Relaxed structures from a DFT study of Br on O's site in PbZrO3 (Pbam)

They can include metastable forms and reference structures, such as a clean host or a free molecule. Learned potentials proposed many of the starting structures, and made any amorphous part.

A periodic cell (BrO95Pb32Zr32, atomic moments summing to 0.6 μB), relaxed in r2SCAN:
160
Lattice="0 11.8259 -8.2202 0 -11.8259 -8.2202 -11.8314 0 -8.2202" pbc="T T T"
O -8.862 -0.03 -22.452
O -10.52 -1.857 -20.537
Pb -10.661 1.398 -20.508
O -10.049 3.948 -20.543
O -5.927 -0.016 -18.857
O -8.877 -0.024 -18.664
O -11.822 5.882 -18.664
Zr -10.398 -7.388 -18.474
Zr -10.305 -1.495 -18.475
Zr -7.46 1.449 -18.494
Zr -10.39 4.422 -18.522
O -9.035 -3.094 -18.275
O -6.116 -2.8 -18.263
O -11.609 2.789 -18.268
O -5.712 2.782 -18.288
O -8.669 3.069 -18.194
Pb -10.602 -10.388 -16.506
Pb -10.074 -4.422 -16.496
O -9.981 -7.082 -16.435
O -7.698 -4.743 -16.434
Pb -7.131 -1.548 -16.415
O -10.606 -1.178 -16.43
O -4.747 -1.142 -16.429
O -7.093 1.125 -16.431
O -1.168 1.152 -16.429
Pb -10.616 1.532 -16.416
Pb -4.716 1.534 -16.408
Pb -7.672 4.377 -16.428
O -10.06 4.759 -16.446
O -7.71 7.054 -16.436
Pb -10.126 7.412 -16.425
O -8.526 -8.859 -14.813
O -11.518 -9.11 -14.588
O -3.149 -3.103 -14.623
O -6.135 -2.813 -14.601
O -11.625 2.814 -14.616
O -5.717 2.782 -14.591
O -8.686 3.081 -14.624
O -9.09 8.696 -14.606
O -9.153 -3.182 -14.536
O -2.728 3.114 -14.548
Zr -10.037 -7.7 -14.41
Zr -4.474 -7.401 -14.381
Zr -7.341 -4.498 -14.376
Zr -10.36 -1.502 -14.396
Zr -4.372 -1.469 -14.38
Zr -7.479 1.436 -14.381
Zr -1.509 1.466 -14.383
Zr -10.404 4.441 -14.379
Zr -4.512 4.47 -14.381
Zr -7.349 7.38 -14.396
Zr -10.297 10.34 -14.363
O -5.85 -5.889 -14.248
Br -11.82 -5.833 -14.153
O -8.879 -0.054 -14.218
O -2.972 0.019 -14.234
O -5.976 5.878 -14.219
O -8.731 -6.051 -13.969
O -2.95 -5.918 -13.99
O -0.029 -0.058 -13.986
O -11.803 0.046 -13.99
O -5.93 -0.016 -14.012
O -8.885 5.908 -14.014
O -3.041 5.942 -14.042
Pb -4.106 -4.43 -12.353
Pb -7.083 -1.48 -12.4
Pb -4.766 1.489 -12.396
Pb -4.736 -10.319 -12.266
O -7.259 -10.014 -12.328
O -4.281 -7.767 -12.325
Pb -1.786 -7.382 -12.327
Pb -9.971 -4.332 -12.254
O -7.492 -4.11 -12.312
O -1.619 -4.104 -12.319
O -10.553 -1.846 -12.306
O -4.596 -1.837 -12.339
Pb -1.164 -1.493 -12.327
Pb -10.664 1.476 -12.333
O -7.258 1.83 -12.338
O -1.304 1.82 -12.319
O -10.206 4.086 -12.322
O -4.329 4.078 -12.315
Pb -1.885 4.349 -12.275
Pb -7.725 4.403 -12.34
Pb -10.038 7.357 -12.341
Pb -4.304 7.462 -12.265
O -7.548 7.738 -12.329
O -4.586 10.007 -12.318
Pb -7.584 -7.329 -12.199
Pb -7.102 10.339 -12.227
O -5.939 -0.022 -10.732
O -8.818 -5.966 -10.629
O -2.994 -5.902 -10.626
O -11.812 0.011 -10.605
O -0.024 -0.038 -10.62
O -8.899 5.939 -10.628
O -3.008 5.951 -10.639
O -5.909 -5.924 -10.404
O -0.022 -5.945 -10.371
O -8.876 -0.013 -10.385
O -2.981 0.028 -10.406
Zr -1.527 -10.339 -10.258
Zr -4.479 -7.408 -10.277
Zr -7.332 -4.445 -10.256
Zr -10.308 -1.472 -10.258
Zr -4.406 -1.43 -10.287
Zr -7.428 1.439 -10.277
Zr -1.528 1.465 -10.271
Zr -4.492 4.442 -10.265
Zr -7.33 7.381 -10.291
Zr -1.42 7.368 -10.315
Zr -4.362 10.381 -10.254
Zr -1.429 -4.459 -10.239
O -6.062 5.755 -10.249
O -2.75 -8.714 -10.062
O -9.073 -3.126 -10.069
O -3.167 -3.075 -10.073
O -8.631 3.109 -10.073
O -2.737 3.125 -10.082
O -0.174 -2.859 -10.011
O -6.072 -2.846 -9.982
O -11.616 2.803 -10.04
O -5.71 2.79 -10.013
O -3.132 8.758 -10.022
O -0.171 8.983 -9.955
Pb -4.287 -4.403 -8.45
Pb -7.502 4.438 -8.402
Pb -1.282 -1.494 -8.257
O -4.841 -1.006 -8.25
Pb -1.767 -7.364 -8.208
O -4.164 -7.137 -8.219
O -1.876 -4.798 -8.219
Pb -7.157 -1.516 -8.24
O -10.644 -1.146 -8.201
O -7.032 1.058 -8.234
O -1.183 1.2 -8.21
Pb -4.644 1.512 -8.233
Pb -1.708 4.395 -8.205
O -4.103 4.74 -8.211
O -1.784 7.028 -8.216
Pb -4.14 7.417 -8.231
Pb -1.216 10.255 -8.202
O -3.174 -2.797 -6.979
O -6.081 -2.839 -6.408
O -0.387 -2.677 -6.362
O -5.656 2.762 -6.377
O -2.707 3.14 -6.357
O -0.186 8.978 -6.422
Zr -4.444 -1.422 -6.158
Zr -7.365 1.371 -6.153
Zr -1.424 7.359 -6.154
Zr -1.943 -4.111 -6.115
Zr -1.535 1.471 -6.146
O -2.973 0.018 -6.021
O -0.003 5.896 -6.029
O -5.913 -0.032 -5.755
O -1.536 -3.972 -4.07
Pb -1.16 -1.421 -4.089
O -1.313 1.835 -4.094
O -2.977 0.044 -2.184

A periodic cell (BrO47Pb16Zr16, charge -1), relaxed in r2SCAN with forces of up to 0.12 eV/Å left:
80
Lattice="-5.9157 0 8.2202 5.9157 0 8.2202 0 11.8259 0" pbc="T T T"
O 0.314 2.706 1.808
O -0.34 9.105 1.827
O 0.023 11.814 2.421
Br 0.018 5.907 2.467
Pb 1.187 1.36 4.089
O -1.276 1.797 4.116
O 1.68 3.931 4.081
Pb -1.96 4.233 4.132
O -1.668 7.864 4.085
O 1.295 9.979 4.116
Pb -1.187 10.44 4.067
Pb 1.947 7.588 4.169
O 0.01 11.808 5.744
O 3.051 5.844 5.81
O -3.031 5.934 5.79
Zr 1.525 4.375 6.042
Zr -1.516 7.423 6.046
O 2.918 0.005 6.057
Zr 4.368 1.433 6.117
Zr -4.359 10.363 6.115
O -2.891 11.772 6.072
Zr -1.51 1.456 6.207
O -2.903 2.942 6.235
O 2.886 8.827 6.241
Zr 1.518 10.344 6.208
Zr -4.449 4.408 6.272
O 0 5.893 6.254
Zr 4.462 7.39 6.271
O 3.102 3.016 6.438
O -3.104 8.767 6.431
O 0.169 2.854 6.457
O -0.148 8.923 6.465
Pb -4.71 1.424 8.1
Pb -1.269 4.701 8.111
Pb 1.282 7.116 8.095
Pb 4.715 10.375 8.105
O -1.091 1.02 8.203
O 4.71 1.16 8.221
Pb 1.266 1.567 8.214
Pb 4.197 4.379 8.215
O 1.879 4.693 8.188
O -1.883 7.099 8.186
Pb -4.201 7.413 8.212
Pb -1.26 10.247 8.209
O -4.711 10.604 8.222
O 1.113 10.763 8.205
O -4.248 4.789 8.252
O 4.243 7.016 8.254
O -2.666 2.868 9.742
O 2.596 8.842 9.789
O 0.235 2.804 10.089
O 3.202 3.167 10.15
O -0.264 9.014 10.105
Zr -4.071 4.111 10.21
Zr 1.336 4.558 10.244
Zr -1.345 7.243 10.247
Zr 4.075 7.674 10.216
O -3.222 8.59 10.156
Zr -1.481 1.335 10.259
Zr 4.433 1.504 10.259
Zr -4.419 10.289 10.259
Zr 1.497 10.459 10.258
O 3.001 0.013 10.396
O -2.935 11.715 10.391
O -2.727 5.697 10.6
O 2.781 6.04 10.636
O 0.02 11.82 10.619
O 0.013 5.911 11.153
Pb 1.168 1.621 12.316
O -1.314 1.752 12.308
O 1.58 4.038 12.343
O -1.597 7.745 12.345
O 1.326 10.049 12.309
Pb -1.157 10.172 12.289
Pb -1.472 4.563 12.478
Pb 1.494 7.247 12.476
O 0.019 -0.001 14.181
O 0.011 5.906 14.178
O 0.122 2.844 14.59
O -0.126 8.962 14.574

A periodic cell (BrO47Pb16Zr16, charge +1), relaxed in HSE06:
80
Lattice="-5.9157 0 8.2202 5.9157 0 8.2202 0 11.8259 0" pbc="T T T"
O 0.354 2.708 1.872
O -0.343 9.107 1.868
Br -0.001 5.905 2.337
O 0 11.822 2.417
Pb 1.157 1.391 4.08
O -1.316 1.786 4.114
O 1.804 3.972 4.109
O -1.801 7.85 4.11
O 1.319 10.035 4.114
Pb -1.153 10.43 4.085
Pb -1.913 4.293 4.157
Pb 1.916 7.523 4.153
O 2.992 5.888 5.849
O 0.002 11.824 5.786
O -2.984 5.929 5.851
O 0.004 5.913 6.027
Zr 4.365 1.459 6.128
Zr 1.444 4.422 6.095
Zr -1.439 7.399 6.096
Zr -4.361 10.364 6.129
O -2.948 11.823 6.065
O 2.957 11.819 6.064
Zr -1.521 1.433 6.178
Zr 1.525 10.388 6.178
O -2.747 3.093 6.338
O 2.747 8.725 6.34
O 0.163 2.857 6.401
O 3.141 3.071 6.433
O -3.144 8.745 6.432
O -0.164 8.97 6.4
Pb -1.612 4.437 8.028
Pb 1.617 7.388 8.035
Pb -4.729 1.43 8.132
Pb 4.732 10.391 8.134
O -1.11 1.102 8.211
O 4.753 1.191 8.22
Pb 1.228 1.583 8.191
Pb 4.117 4.385 8.178
O -4.059 4.698 8.231
O 1.76 4.719 8.2
O -1.757 7.104 8.201
O 4.063 7.121 8.232
Pb -4.114 7.437 8.183
Pb -1.224 10.238 8.193
O -4.749 10.632 8.219
O 1.112 10.72 8.209
O -2.54 3.014 9.865
O 2.555 8.818 9.86
O 0.295 2.761 10.094
O 3.243 3.174 10.114
O -3.234 8.652 10.112
O -0.283 9.055 10.089
Zr -4.093 4.115 10.243
Zr 4.098 7.707 10.245
Zr -1.473 1.35 10.266
Zr 4.411 1.482 10.271
Zr 1.428 4.476 10.263
Zr -1.422 7.348 10.263
Zr -4.408 10.338 10.271
Zr 1.475 10.472 10.267
O 2.964 0.035 10.375
O -0.003 5.907 10.369
O -2.967 11.794 10.375
O -2.84 5.806 10.666
O 2.836 6.023 10.662
O 0 11.823 10.699
Pb 1.114 1.583 12.338
O -1.333 1.811 12.32
O 1.336 10.009 12.32
Pb -1.111 10.243 12.347
O 1.591 4.135 12.354
Pb -1.682 4.548 12.438
Pb 1.687 7.277 12.445
O -1.588 7.687 12.355
O 0.002 11.823 14.098
O 0.003 5.912 14.316
Zr 1.413 4.431 14.45
Zr -1.412 7.39 14.451
O 0.182 2.821 14.581
O -0.182 9.002 14.579

A periodic cell (BrO47Pb16Zr16, net moment 1 μB), relaxed in HSE06 with forces of up to 0.18 eV/Å left:
80
Lattice="-5.9157 0 8.2202 5.9157 0 8.2202 0 11.8259 0" pbc="T T T"
O 0.343 2.725 1.882
O -0.379 9.127 1.862
Br 0.033 5.98 2.193
O -0.008 11.819 2.421
Pb 1.141 1.401 4.085
O -1.309 1.797 4.119
O 1.77 3.981 4.108
Pb -1.9 4.321 4.111
O -1.468 7.767 4.131
O 1.286 10.012 4.128
Pb -1.135 10.396 4.052
Pb 1.905 7.5 4.152
O 2.958 5.903 5.849
O -0.027 11.787 5.774
O -2.967 5.926 5.882
O -2.98 0.026 6.071
O 2.936 0.015 6.052
Zr 1.446 4.395 6.118
O 0.005 5.859 6.085
Zr -1.41 7.37 6.085
Zr -1.519 1.431 6.178
Zr 4.379 1.46 6.152
Zr -4.361 10.38 6.171
Zr 1.516 10.397 6.187
O -2.722 3.092 6.348
O 3.214 3.12 6.349
O 2.769 8.748 6.343
O -3.113 8.752 6.308
O 0.198 2.8 6.371
O -0.109 8.932 6.511
Pb -1.623 4.437 8.026
Pb 1.624 7.426 7.993
Pb -4.086 7.427 8.134
O -1.112 1.12 8.214
O 4.74 1.241 8.225
Pb -4.733 1.457 8.16
Pb 1.226 1.554 8.226
Pb 4.136 4.459 8.204
O 1.757 4.615 8.205
O -4.034 4.687 8.228
O -1.775 7.104 8.223
O 4.051 7.068 8.225
Pb -1.189 10.214 8.223
Pb 4.682 10.311 8.197
O -4.684 10.604 8.228
O 1.084 10.806 8.207
O 2.732 9.018 9.502
O -2.571 2.988 9.881
O -0.167 8.964 10.043
O 0.295 2.721 10.138
O -3.22 8.65 10.137
O 3.233 3.15 10.18
Zr -1.481 1.331 10.277
Zr 4.398 1.478 10.274
Zr -4.098 4.134 10.262
Zr 1.421 4.462 10.264
Zr -1.417 7.322 10.284
Zr 3.982 7.696 10.315
Zr -4.417 10.315 10.269
Zr 1.484 10.422 10.273
O 2.939 0.038 10.392
O 0 5.887 10.373
O -2.989 11.79 10.409
O 2.884 5.946 10.591
O -0.035 11.755 10.646
O -2.841 5.801 10.674
Pb 1.132 1.609 12.329
O -1.319 1.767 12.323
O 1.283 10.019 12.332
O 1.609 4.103 12.358
Pb 1.649 7.478 12.395
O -1.566 7.676 12.364
Pb -1.119 10.312 12.416
Pb -1.694 4.509 12.513
O -0.029 11.782 14.098
Zr 1.437 4.444 14.434
O -0.106 5.772 14.436
Zr -1.398 7.372 14.463
O 0.25 2.767 14.552
O -0.164 8.974 14.627

A periodic cell (BrO47Pb16Zr16, charge -1), relaxed in HSE06 with forces of up to 0.11 eV/Å left:
80
Lattice="-5.9157 0 8.2202 5.9157 0 8.2202 0 11.8259 0" pbc="T T T"
O 0.325 2.735 1.89
O -0.412 9.156 1.874
Br 0.032 6.03 2.146
O -0.002 0.004 2.424
Pb -1.196 10.308 4.032
Pb 1.127 1.381 4.092
O -1.295 1.812 4.13
O 1.746 3.988 4.112
Pb -1.895 4.355 4.071
O -1.415 7.719 4.129
O 1.272 10.002 4.133
Pb 1.885 7.506 4.159
O 2.957 5.898 5.83
O -0.008 11.803 5.799
O -2.896 5.866 5.988
O -2.985 0.032 6.068
O 2.933 0.018 6.074
Zr 1.441 4.383 6.129
O 0.023 5.855 6.104
Zr -1.404 7.36 6.068
Zr -1.514 1.423 6.179
Zr 4.377 1.464 6.166
Zr -4.372 10.398 6.214
Zr 1.504 10.391 6.189
O 3.226 3.14 6.316
O 2.767 8.735 6.287
O -3.09 8.777 6.256
O 0.195 2.797 6.391
O -2.738 3.063 6.358
O -0.095 8.924 6.527
Pb 1.634 7.413 7.938
Pb -1.655 4.445 7.983
Pb -4.748 1.492 8.148
Pb -4.069 7.439 8.109
O -1.117 1.113 8.22
O 4.708 1.311 8.242
Pb 1.217 1.494 8.248
Pb 4.155 4.49 8.201
O 1.77 4.588 8.212
O -4.056 4.657 8.234
O 4.037 7.027 8.184
O -1.772 7.15 8.232
Pb 4.653 10.345 8.187
O 1.088 10.798 8.212
Pb -1.147 10.198 8.268
O -4.637 10.588 8.255
O 2.794 9.059 9.234
O -2.589 2.957 9.91
O -3.23 8.646 10.142
O -0.109 8.91 10.074
O 0.304 2.705 10.162
O 3.228 3.15 10.222
Zr -1.46 1.311 10.282
Zr 4.393 1.476 10.292
Zr -4.105 4.128 10.272
Zr 1.42 4.467 10.264
O -0.026 5.853 10.342
Zr -1.427 7.3 10.29
Zr 3.939 7.744 10.275
Zr -4.415 10.32 10.285
Zr 1.559 10.309 10.299
O -2.968 11.767 10.444
O 2.967 11.821 10.42
O 2.876 5.972 10.571
O -0.012 11.713 10.61
O -2.84 5.789 10.67
Pb 1.143 1.59 12.322
O -1.296 1.72 12.334
Pb 1.643 7.704 12.299
O 1.629 4.102 12.36
O -1.588 7.691 12.355
O 1.156 10.104 12.402
Pb -1.147 10.366 12.401
Pb -1.709 4.496 12.533
O -0.031 11.814 14.19
Zr 1.44 4.464 14.418
Zr -1.377 7.376 14.437
O 0.253 2.777 14.549
O -0.132 5.739 14.456
O -0.184 8.988 14.699

A periodic cell (BrO47Pb16Zr16, net moment 1 μB), relaxed in HSE06 with forces of up to 0.13 eV/Å left:
80
Lattice="-5.9157 0 8.2202 5.9157 0 8.2202 0 11.8259 0" pbc="T T T"
O 0.33 2.734 1.871
O -0.386 9.143 1.857
Br 0.053 6.008 2.179
O -0.004 0.001 2.426
Pb 1.141 1.38 4.085
O -1.31 1.797 4.115
O 1.777 3.983 4.108
Pb -1.901 4.351 4.102
O -1.445 7.784 4.132
O 1.281 10.014 4.123
Pb -1.149 10.398 4.055
Pb 1.889 7.508 4.165
O -0.027 11.797 5.771
O -2.98 5.944 5.857
O 2.958 5.904 5.856
O -2.987 0.031 6.07
O 2.934 0.015 6.055
Zr 4.371 1.46 6.15
Zr 1.446 4.401 6.117
O 0.006 5.866 6.079
Zr -1.412 7.375 6.084
Zr -1.524 1.437 6.168
Zr -4.37 10.377 6.16
Zr 1.51 10.399 6.182
O -2.721 3.1 6.346
O 2.756 8.748 6.339
O -3.111 8.761 6.32
O 0.189 2.813 6.383
O 3.195 3.109 6.374
O -0.118 8.945 6.504
Pb -1.626 4.429 8.032
Pb 1.628 7.417 7.992
Pb -4.741 1.438 8.146
Pb -4.086 7.42 8.124
O -1.12 1.116 8.21
O 4.739 1.225 8.225
Pb 1.217 1.572 8.222
Pb 4.126 4.471 8.204
O 1.748 4.642 8.209
O -4.027 4.693 8.225
O -1.77 7.107 8.225
O 4.041 7.095 8.226
Pb -1.209 10.22 8.209
Pb 4.676 10.315 8.193
O -4.703 10.612 8.223
O 1.077 10.804 8.204
O 2.704 8.995 9.554
O -2.585 2.985 9.871
O 0.269 2.757 10.12
O -3.234 8.646 10.131
O -0.208 9.001 10.072
O 3.212 3.14 10.165
Zr -1.493 1.332 10.275
Zr 4.394 1.487 10.274
Zr -4.104 4.122 10.258
Zr 1.422 4.465 10.265
Zr -1.431 7.328 10.281
Zr 3.982 7.697 10.333
Zr -4.428 10.31 10.263
Zr 1.479 10.445 10.264
O 2.945 0.04 10.39
O 0.03 5.929 10.389
O -2.984 11.78 10.404
O 2.904 5.935 10.594
O -2.814 5.777 10.672
O -0.02 11.795 10.668
Pb 1.121 1.591 12.338
O -1.337 1.792 12.324
O 1.292 10.013 12.324
O 1.608 4.125 12.359
Pb 1.61 7.449 12.396
O -1.585 7.683 12.366
Pb -1.128 10.287 12.384
Pb -1.702 4.52 12.496
O -0.018 11.803 14.077
Zr 1.435 4.441 14.434
O -0.102 5.781 14.462
Zr -1.404 7.372 14.46
O 0.238 2.781 14.561
O -0.172 8.979 14.623

A periodic cell (BrO47Pb16Zr16, charge +1), relaxed in DD-RSH-CAM:
80
Lattice="-5.9157 0 8.2202 5.9157 0 8.2202 0 11.8259 0" pbc="T T T"
O 0.36 2.7 1.937
O -0.352 9.119 1.937
Br 0.002 5.907 2.25
O 0.001 11.824 2.447
Pb 1.117 1.409 4.079
O -1.295 1.799 4.127
O 1.792 4.018 4.117
Pb -1.89 4.247 4.141
Pb 1.896 7.569 4.134
O -1.789 7.802 4.118
O 1.298 10.023 4.127
Pb -1.113 10.412 4.076
O 0.001 11.823 5.8
O -3.003 5.948 5.893
O 3.008 5.872 5.889
O -2.953 0.006 6.111
Zr 4.351 1.441 6.111
Zr 1.428 4.431 6.103
O 0.002 5.911 6.07
Zr -1.423 7.389 6.104
Zr -4.348 10.381 6.112
O 2.956 11.815 6.109
Zr -1.523 1.421 6.176
Zr 1.527 10.399 6.175
O -2.731 3.097 6.309
O 2.734 8.724 6.311
O 0.166 2.865 6.394
O 3.148 3.067 6.386
O -3.148 8.752 6.384
O -0.163 8.957 6.395
Pb -4.79 1.437 7.991
Pb -1.664 4.373 8.016
Pb 1.669 7.453 8.02
Pb 4.79 10.386 7.988
O -1.131 1.202 8.209
O 4.708 1.341 8.235
Pb 1.174 1.629 8.222
Pb 4.097 4.301 8.157
O -4.051 4.599 8.224
O 1.768 4.641 8.209
O -1.765 7.181 8.21
O 4.055 7.222 8.224
Pb -4.094 7.518 8.155
Pb -1.169 10.193 8.223
O -4.704 10.479 8.234
O 1.133 10.622 8.208
O -2.52 3.021 9.953
O 2.527 8.806 9.95
O 0.341 2.762 10.169
O 3.261 3.18 10.17
Zr -4.106 4.09 10.246
Zr 4.11 7.733 10.246
O -3.256 8.642 10.168
O -0.335 9.06 10.167
Zr -1.522 1.306 10.265
Zr 4.433 1.487 10.263
Zr 1.451 4.535 10.26
Zr -1.445 7.29 10.26
Zr -4.431 10.333 10.263
Zr 1.523 10.516 10.265
O 2.973 0.063 10.374
O 0 5.91 10.361
O -2.974 11.762 10.373
O 0 11.824 10.526
O -2.827 5.787 10.646
O 2.828 6.039 10.641
Pb 1.104 1.714 12.188
Pb -1.098 10.109 12.199
O -1.282 1.696 12.322
O 1.619 4.144 12.35
O -1.615 7.68 12.35
O 1.285 10.124 12.322
Pb -1.75 4.542 12.457
Pb 1.756 7.283 12.467
O 0.002 5.911 14.319
Zr 1.416 4.449 14.441
Zr -1.414 7.372 14.441
O -0.001 11.82 14.41
O 0.186 2.836 14.544
O -0.184 8.985 14.542

A periodic cell (BrO47Pb16Zr16, net moment 1 μB), relaxed in DD-RSH-CAM:
80
Lattice="-5.9157 0 8.2202 5.9157 0 8.2202 0 11.8259 0" pbc="T T T"
O 0.362 2.715 1.91
O -0.4 9.135 1.899
Br 0.047 5.994 2.105
O -0.008 11.814 2.402
Pb -1.1 10.333 4.044
Pb 1.108 1.441 4.079
O -1.286 1.794 4.108
O 1.781 4.018 4.123
Pb -1.882 4.263 4.073
Pb 1.888 7.543 4.116
O -1.432 7.727 4.145
O 1.265 10.008 4.122
O -0.014 11.803 5.78
O 2.971 5.886 5.9
O -2.958 5.921 5.959
O -2.968 0.018 6.088
O 2.941 0.008 6.059
Zr 4.372 1.425 6.143
Zr 1.433 4.412 6.133
O 0.008 5.854 6.12
Zr -1.389 7.343 6.099
Zr -1.513 1.404 6.169
O -3.158 8.731 6.237
Zr -4.364 10.422 6.173
Zr 1.512 10.418 6.182
O 0.207 2.806 6.343
O -2.694 3.086 6.291
O 3.23 3.113 6.317
O 2.74 8.754 6.317
O -0.129 8.943 6.485
Pb -1.681 4.358 7.99
Pb 1.694 7.48 7.985
Pb -4.783 1.545 8.129
Pb -4.051 7.521 8.142
O -1.12 1.22 8.209
O 4.733 1.33 8.223
Pb 1.184 1.611 8.242
Pb 4.093 4.39 8.219
O -4.041 4.525 8.212
O 1.749 4.522 8.213
O -1.77 7.235 8.232
O 4.067 7.197 8.209
Pb -1.159 10.131 8.238
Pb 4.715 10.229 8.209
O -4.675 10.465 8.226
O 1.089 10.744 8.2
O 2.696 8.98 9.608
O -2.55 2.995 9.961
O -0.204 8.986 10.089
O 0.313 2.735 10.169
O 3.248 3.138 10.2
O -3.244 8.655 10.175
Zr -1.494 1.313 10.277
Zr 4.396 1.451 10.269
Zr -4.077 4.131 10.277
Zr 1.416 4.497 10.271
Zr -1.416 7.295 10.291
Zr -4.406 10.344 10.267
Zr 1.482 10.461 10.263
O 2.944 0.044 10.369
O 0.009 5.899 10.368
Zr 3.978 7.669 10.357
O -2.989 11.786 10.39
O 2.9 5.928 10.498
O -2.833 5.797 10.614
O -0.025 11.78 10.592
O -1.291 1.736 12.331
Pb 1.11 1.676 12.298
O 1.644 4.132 12.349
O 1.265 10.033 12.331
O -1.617 7.676 12.358
Pb -1.1 10.232 12.413
Pb 1.648 7.566 12.499
Pb -1.739 4.462 12.572
O -0.016 11.79 14.171
Zr 1.44 4.47 14.421
O -0.094 5.779 14.439
O 0.254 2.785 14.52
Zr -1.399 7.349 14.451
O -0.204 8.991 14.562

A periodic cell (BrO47Pb16Zr16, charge -1), relaxed in DD-RSH-CAM with forces of up to 0.10 eV/Å left:
80
Lattice="-5.9157 0 8.2202 5.9157 0 8.2202 0 11.8259 0" pbc="T T T"
O -0.431 9.151 1.944
O 0.315 2.716 1.98
Br 0.015 6.019 2.1
O 0.012 11.813 2.408
Pb -1.86 4.193 4.039
Pb -1.169 10.285 4.005
Pb 1.108 1.43 4.061
O -1.26 1.793 4.125
O 1.707 4.078 4.132
O -1.522 7.621 4.147
Pb 1.878 7.561 4.118
O 1.265 10.002 4.136
O 0.049 0.026 5.817
O 2.965 5.861 5.908
O -2.93 0.002 6.121
Zr 1.415 4.4 6.144
Zr -1.411 7.372 6.093
O 2.978 11.794 6.127
Zr -1.491 1.399 6.18
Zr 4.378 1.433 6.161
O -2.706 3.051 6.246
O 3.205 3.103 6.232
O -0.025 5.839 6.201
O -3.128 8.756 6.194
Zr 1.508 10.409 6.184
Zr -4.367 10.46 6.206
O -2.886 5.833 6.279
O 2.745 8.722 6.266
O 0.165 2.832 6.387
O -0.114 8.933 6.455
Pb -1.71 4.451 7.824
Pb 1.682 7.441 7.92
Pb -4.76 1.727 8.063
Pb -4.07 7.681 8.117
O -1.128 1.21 8.233
O 4.696 1.433 8.238
O -4.165 4.237 8.211
O 1.766 4.494 8.219
Pb 4.111 4.536 8.165
O 4.046 7.075 8.166
Pb 4.708 10.323 8.161
O 1.078 10.731 8.2
Pb 1.174 1.528 8.26
O -1.747 7.419 8.259
Pb -1.129 10.106 8.279
O -4.552 10.263 8.262
O 2.81 9.072 9.22
O 0.335 2.699 10.22
O -2.609 2.911 10.184
O -0.14 8.958 10.181
Zr -1.463 1.289 10.282
Zr 4.42 1.471 10.258
O 3.248 3.147 10.303
Zr -4.101 4.129 10.274
Zr 1.417 4.517 10.265
O -0.04 5.86 10.304
Zr -1.439 7.275 10.289
Zr 3.936 7.749 10.261
O -3.252 8.643 10.266
Zr -4.397 10.349 10.299
Zr 1.589 10.339 10.277
O 2.822 6.025 10.44
O -2.919 11.714 10.425
O 3.002 11.814 10.384
O -2.858 5.781 10.55
O 0.051 11.747 10.557
Pb 1.135 1.636 12.223
Pb 1.709 7.777 12.305
Pb -1.102 10.28 12.308
O -1.222 1.596 12.35
O 1.66 4.186 12.354
O -1.634 7.642 12.352
O 1.177 10.169 12.405
Pb -1.798 4.432 12.564
Zr 1.407 4.509 14.379
Zr -1.393 7.378 14.417
O 0.013 11.818 14.372
O 0.228 2.809 14.485
O -0.131 5.765 14.467
O -0.218 8.992 14.627

A periodic cell (BrO47Pb16Zr16, net moment 1 μB), relaxed in DD-RSH-CAM:
80
Lattice="-5.9157 0 8.2202 5.9157 0 8.2202 0 11.8259 0" pbc="T T T"
O 0.346 2.726 1.903
O -0.408 9.148 1.895
Br 0.069 6.015 2.084
O -0.003 11.825 2.407
Pb -1.108 10.332 4.045
Pb 1.1 1.429 4.079
O -1.288 1.797 4.108
O 1.782 4.026 4.12
Pb -1.891 4.28 4.064
Pb 1.872 7.561 4.135
O -1.401 7.741 4.142
O 1.26 10.01 4.122
O -0.016 11.811 5.781
O -2.97 5.942 5.935
O 2.971 5.891 5.91
O -2.974 0.025 6.085
O 2.932 0.013 6.059
Zr 4.361 1.427 6.14
Zr 1.431 4.416 6.131
O 0.005 5.859 6.117
Zr -1.391 7.346 6.095
Zr -1.52 1.411 6.165
O -3.158 8.741 6.234
Zr -4.374 10.426 6.162
Zr 1.506 10.422 6.185
O -2.698 3.095 6.296
O 3.217 3.113 6.328
O 2.73 8.757 6.312
O 0.201 2.813 6.353
O -0.137 8.952 6.482
Pb -1.678 4.347 8.008
Pb 1.697 7.477 7.987
Pb -4.795 1.529 8.116
Pb -4.055 7.521 8.123
O -1.129 1.22 8.208
O 4.727 1.325 8.222
Pb 1.176 1.63 8.239
Pb 4.087 4.389 8.214
O -4.032 4.548 8.212
O 1.743 4.534 8.212
O -1.77 7.241 8.23
O 4.062 7.224 8.211
Pb -1.173 10.132 8.231
Pb 4.71 10.223 8.202
O -4.687 10.481 8.222
O 1.083 10.736 8.203
O 2.668 8.963 9.652
O -2.567 2.989 9.953
O -0.241 9.015 10.112
O 0.294 2.757 10.157
O 3.235 3.134 10.194
O -3.257 8.652 10.173
Zr -1.504 1.314 10.275
Zr 4.391 1.456 10.269
Zr -4.093 4.127 10.271
Zr 1.411 4.5 10.271
Zr -1.429 7.296 10.289
Zr -4.417 10.34 10.262
Zr 1.479 10.475 10.258
O 2.946 0.041 10.371
O 0.025 5.926 10.374
Zr 3.974 7.666 10.369
O -2.985 11.775 10.39
O 2.923 5.913 10.497
O -2.814 5.779 10.616
O -0.018 11.805 10.605
Pb 1.092 1.667 12.308
O -1.302 1.752 12.328
O 1.641 4.145 12.349
O 1.263 10.034 12.325
O -1.627 7.684 12.36
Pb -1.108 10.206 12.369
Pb -1.748 4.471 12.549
Pb 1.633 7.556 12.505
O -0.006 11.816 14.166
Zr 1.438 4.471 14.423
O 0.248 2.795 14.523
O -0.09 5.789 14.455
Zr -1.398 7.351 14.45
O -0.208 9 14.565
